Within r2SCAN meta-GGA, Mn15Co21Zn2 (P-1) is found to have a volume of 11.7 A^3/atom. olivine-type Ca$_2$SnS$_4$ was studied in r2SCAN meta-GGA, where its volume equals 26.8 A^3/atom. orthorhombic CaY$_2$Sb$_2$Te (Immm) was studied in r2SCAN meta-GGA, where its formation energy equals -1.50 eV/atom. Within DFT (PBEsol), tetragonal Zr$_2$Te (P4/nmm) is found to have a volume of 23.4 A^3/atom. (VO)2(SO4)2·H2O (P-1) was studied in r2SCAN+U+rVV10, where its G equals 30 GPa and its modulus of elasticity equals 73 GPa. Within r2SCAN meta-GGA, trigonal TiNb$_5$C$_3$ (P31m) is found to have a magnetization M of 0.00 Bohr magnetons per atom. Within r2SCAN meta-GGA, monoclinic Y$_2$MgZrO$_6$ (P2$_1$/c) is found to have an ε$_s$ of 22.8. CaBeSi2S6 (I4/mcm) was studied in r2SCAN+rVV10, where its area-averaged γ of the equilibrium crystal shape (ECS) equals 0.40 J/m2, its Wulff area fraction of the main facet family equals 68 %, its flatness of the equilibrium crystal shape equals 1, its elongation of the Wulff shape equals 2.81, its ECS sphericity equals 0.78 and its energy of formation for a particle 5 nanometres in size equals -1.102 eV/atom. orthorhombic Ca$_2$GeO$_4$ (Pnma) was studied in r2SCAN meta-GGA, where its G equals 48 GPa and its modulus of elasticity equals 123 GPa. P15S2 (Pc) was studied in r2SCAN+rVV10, where its computed offset of the lowest direct gap above the band gap E$_g$ in a free-standing single layer equals 0.00 eV, its ionisation energy of a free-standing layer equals 5.33 eV, its work function difference ΔΦ between the two faces of a free-standing layer equals 0.05 eV, its computed band gap shift of the free-standing single layer relative to the bulk equals 0.64 eV and its net sheet magnetisation of a free-standing layer equals 0 μB per nm². Within DD-r2SCANH, wurtzite-derived BeSiN$_2$ is found to have a DD-r2SCANH minimum direct gap minus fundamental gap of 0.17 eV. orthorhombic MnAg$_5$In$_2$ (Pmm2) was studied in r2SCAN meta-GGA, where its volume equals 18.2 A^3/atom. cubic Ca$_3$NF$_3$ (Pm$\bar{3}$m) was studied in r2SCAN+rVV10, where its G equals 58 GPa and its modulus of elasticity equals 142 GPa. rhombohedral CaMgSn$_2$S$_4$ (R$\bar{3}$m) was studied in r2SCAN+rVV10, where its magnetization M equals 0.00 Bohr magnetons per atom. Within r2SCAN meta-GGA, monoclinic ordered TaCoGe$_{0.5}$Si$_{0.5}$(10$\bar{1}$) surface (P2$_1$/m) (no spin) is found to have a surface energy γ of 2.60 J/m2. Within r2SCAN meta-GGA, rhombohedral Fe$_3$Sn (R$\bar{3}$m) is found to have a largest site-resolved magnetic moment of 2.82 μ_B, a spontaneous magnetization of 1.65 T, a magnitude of the spin polarisation P at the Fermi energy of 21 % and a FM stabilisation energy against the most favourable competing order of 69 meV per magnetic atom. When Fe3Sn (D0_19, P63/mmc) is measured, the ordered moment is 2.27 μB (for Fe, 77 K). When Fe3Sn (P63/mmc) is measured, the saturation magnetisation is 1.48 T (300 K). Within r2SCAN+U, cubic Ni$_{16}$AlSi$_7$O$_{32}$ (P$\bar{4}$3m) (remark: the magnetic order is undecided) is found to have a largest site-resolved magnetic moment of 1.71 μ_B, a spontaneous magnetization of 0.33 T, a magnitude of the spin polarisation P at the Fermi energy of 100 % and a FM stabilisation energy against the most favourable competing order of -1 meV per magnetic atom. 2H-TaS$_2$ (no spin) was studied in r2SCAN+rVV10, where its formation energy equals -1.20 eV/atom. As measured, TaS2 (P63/mmc) has a formation enthalpy of -354 kJ/mol (powder, Kubaschewski's thermochemical tables). The (100) surface of Ni2GeSi (P21/c) (slab: large) was studied in RPBE, where its ΔE_H (RPBE) equals -0.05 eV, its ΔE_O (RPBE) equals 0.90 eV and its ΔE_H* − ΔE_O* (RPBE) equals -0.96 eV. hexagonal Zr$_2$In (P6$_3$/mmc) was studied in r2SCAN meta-GGA, where its formation energy equals -0.34 eV/atom. Within r2SCAN+rVV10, hexagonal Ba$_5$CuAs$_3$ (P6$_3$/mcm) is found to have a magnetization M of 0.00 Bohr magnetons per atom. Within r2SCAN+rVV10, rhombohedral AgNb$_3$F$_{18}$ (R$\bar{3}$) is found to have a G of 13 GPa and a modulus of elasticity of 33 GPa. Within r2SCAN meta-GGA, rhombohedral Zr$_2$Fe$_3$Ni(01$\bar{1}$5) surface (R$\bar{3}$m) is found to have an E$_{vac}$ − E$_F$ of 3.82 eV. trigonal Li$_3$Y$_4$Mg$_{29}$ (P3m1) was studied in r2SCAN meta-GGA, where its G equals 16 GPa and its modulus of elasticity equals 41 GPa.